First-principles data

Crystal; Symmetry; Case; Theory; Remark; Result; experiment
AlCsS2; C2/c, #15; -; r2SCAN meta-GGA; -; average volume per atom 28 Å³ per atom; -
Au2BaS2; I41/amd, #141; -; strained cells' levels (r²SCAN, without spin-orbit coupling); -; deformation potential constant E_1 for electrons 1.8 eV; -
SrGeO3; P21/c, #14; -; r2SCAN meta-GGA; -; B_0 74 GPa; SrGeO3 (Pm-3m): bulk modulus 203 GPa (powder, synchrotron X-ray diffraction at 22-55 GPa)
ZnPdF6; R-3; -; r²SCAN+rVV10; -; enthalpy of formation -1.9 eV atom⁻¹; -
MnGaAl; Amm2; (100) surface; r2SCAN meta-GGA; -; surface energy 1.4 J/m²; -
SrFeTeO6; C2; start: r²SCAN; spin-polarised G0W0@r²SCAN; -; E(lowest empty d) − E_CBM (G0W0, r2SCAN starting point) 0.00 eV; -
wurtz-kesterite SnZnLi2S4; -; -; HSE06 hybrid DFT; -; "a-axis lattice thermal conductivity at 300 K (BTE, HSE06) 8.83 W/(m K); κ_ph,b (300 K, HSE06 BTE) 7.75 W/(m K); lattice thermal conductivity along the c axis at 300 K (BTE, HSE06) 8.00 W/(m K); phonon mean free path at 50% cumulative lattice thermal conductivity at 300 K (BTE, HSE06) 112.7 nm; average lattice thermal conductivity without isotope scattering at 300 K from the Boltzmann transport equation using HSE06 8.15 W/(m K); relative weight of the four-phonon channel in the scattering of phonons that carry heat, from HSE06-based Boltzmann transport at 300 K 10.5 %"; -
ZnCdMg2Se4; I-42m, #121; -; r²SCAN+rVV10; -; enthalpy of formation -1.1 eV atom⁻¹; -
Ga3NiZr2; Cm, #8; -; r²SCAN, from the Fermi surface; -; mean plasma energy ħω_p 3.29 eV; -
BiIn8As7; F-43m, #216; -; r²SCAN+rVV10; -; "mass density 5.86 g/cm3; energy relative to competing phases 24 meV per atom; cohesive energy 3.12 eV atom⁻¹; electronic DOS g(E_F) 0.00 per eV per atom"; -
ZnGa4As4S; R3m; -; r2SCAN meta-GGA; -; total magnetic moment per atom 0.0 Bohr magnetons per atom; -
InPd4Mn2Sb(01-15) slab; R-3m, #166; -; r2SCAN meta-GGA; -; surface energy 1.1 J/m²; -
Y2GeP(111) slab; Cmcm, #63; -; r2SCAN meta-GGA; -; work function φ 3.5 eV; -
Ti2ON; P4/mmm; -; r2SCAN meta-GGA; -; B_0 255 GPa; -
FeMn7; Fm-3m, #225; -; r²SCAN+DMFT at 600 K with a fixed double counting; -; "DMFT luminous transmittance of a 10 nm thick metallic film 18 %; E_g from paramagnetic DMFT optics 0.0 eV; DMFT optical spectral weight below 0.5 eV relative to band theory 44 %; absorption coefficient at a wavelength of 5000 nm from dynamical mean-field theory 29.9 per μm; DMFT reflectance at 5000 nm 85 %; solar absorptance α_s of a planar surface (DMFT) 31.4 %"; -
AlZn2AgSe4; I-42m, #121; -; Boltzmann equation in r²SCAN+rVV10; -; "proportion of κ_L due to wave-like phonon tunnelling at 300 K (Boltzmann equation, r2SCAN) 4.00 %; ratio of κ_L in the most conductive direction to that in the least conductive at 300 K (Boltzmann transport, r²SCAN) 1.17; lattice thermal conductivity along the least conductive direction at 300 K (BTE, r2SCAN) 2.70 W/(m K); average phonon broadening relative to mode frequency at 300 K from the BTE with the r2SCAN functional 2.00 %; orientation-averaged phonon thermal conductivity at 300 K from r²SCAN Boltzmann transport calculations 3.00 W/(m K)"; -
Al3ZnSc4; R-3m, #166; -; linear response in r²SCAN; -; λ_ep 0.18; -
Cu2BaKTe4; I4mm, #107; -; r²SCAN+rVV10; -; "polarised reflectance contrast ΔR at 633 nm 22 points; a* minus b* in the CIE L*a*b* colour space 41.9"; -
Hf2Al4C5; R-3m; -; r2SCAN meta-GGA; -; "current spin polarisation (positive for majority spin) 0.00 %; smallest principal plasma frequency 1.05 eV; largest principal plasma frequency 2.76 eV; ρ_0λ 41.2 10⁻¹⁶ Ω m²; best-axis resistivity scaling figure of merit ρ_0 × λ 31.2 10⁻¹⁶ Ω m²; resistivity–mean free path product along the least favorable axis 115.4 10⁻¹⁶ Ω m²"; -
Cd2CaO3; Cmcm, #63; -; derived from AMSET without the carriers' screening of phonons (r²SCAN's bands fitted to HSE06's, with spin-orbit coupling), and from the phonons' Boltzmann equation (r²SCAN); -; p-type zT_max at 900 K with κ_lat extrapolated from 300 K 0.214; -
La3Si4; Immm, #71; -; r2SCAN meta-GGA; the magnetic order is undecided; total magnetic moment per atom 0.1 Bohr magnetons per atom; -
Pb2P2S6; P21/c, #14; -; HSE06 hybrid DFT; -; theoretical smallest valence-to-conduction band separation at the same k-point 3.10 eV; band gap 2.57 eV
GaCdAg6; P4/mmm, #123; -; r²SCAN, with independent particles; -; "Im(ñ) of the film at 193 nm 1.28; film RI at 193 nm 1.06; thickness for OD 3 at 193 nm 87 nm"; -
CuPbAsO4(011) slab; P-1, #2; -; r²SCAN+U; -; E_vac − E_VBM 5.3 eV; -
Cr3Si-type PtV3; -; -; r2SCAN meta-GGA; -; "largest site-resolved magnetic moment 0.71 Bohr magnetons; saturation magnetic polarisation J_s 0.00 T; magnitude of the spin polarization at the Fermi level 0.00 %; E(lowest non-FM order) − E(FM) -19 meV per magnetic atom"; -
Mg2AsN3; Cmc21, #36; -; r2SCAN meta-GGA; -; "κ_lat along the a axis at 300 K from the phonon Boltzmann equation in r2SCAN 39.51 W/(m K); r2SCAN lattice thermal conductivity κ_L in the b direction at 300 K from the phonon Boltzmann equation 41.17 W/(m K); r2SCAN BTE lattice thermal conductivity along c at 300 K 49.04 W/(m K); r2SCAN BTE mean free path Λ_50 at 50% thermal conductivity accumulation at 300 K 136.9 nm; average lattice thermal conductivity κ_L at 300 K without isotope scattering (Boltzmann transport equation, r2SCAN) 44.46 W/(m K); four-phonon scattering fraction for heat-carrying modes at 300 K from the Boltzmann transport equation with r2SCAN 2.3 %"; -
Co7Mn; I4/mmm, #139; -; r2SCAN meta-GGA; -; "modulus of elasticity in shear 108 GPa; Young's modulus 272 GPa"; -
AlRu3Si2; Pmma, #51; -; r2SCAN meta-GGA; -; "modulus of elasticity in shear 127 GPa; Young's modulus 327 GPa"; -
AuAs2; Pa-3, #205; -; linear response in r²SCAN; -; λ_ep 0.39; -
La2GeSi2; Cmcm, #63; -; r2SCAN meta-GGA; -; "intermediate principal plasma energy normalized to the largest 0.59; fraction of incident solar radiation absorbed by a flat surface 45 %; daylight transmittance at a film thickness of 10 nm 34 %; −Re(ε)/Im(ε) at a wavelength of 800 nm 0.18; reflectivity at 800 nm 60 %; polarised reflectance contrast ΔR at 800 nm 18 points"; -
Ga4CdSb4S; R3m, #160; -; r2SCAN meta-GGA; -; B_0 54 GPa; -
tetragonal VLaO4; I41/amd, #141; -; r²SCAN, on the structure from HSE06; -; optical relative permittivity at the r²SCAN level 3.88; -